[PET-OMat-S (machine-learned potential)] SiC (P3m1): mean atomic volume = 10.8 Å^3/atom; vs experiment: SiC (R3m): volume = 10.34 Å³/atom (diffraction)
[r²SCAN+rVV10] tin hafnium lead oxide Sn2HfPbO6 (R3, no. 146): hole effective mass (harmonic mean over directions) = 0.497 m_e